C8H8INO4S (P-1): theory against experiment

Volume: calculated: r2SCAN+rVV10 11.08 Å³/atom | lab: 11.80 Å³/atom (296 K, diffraction)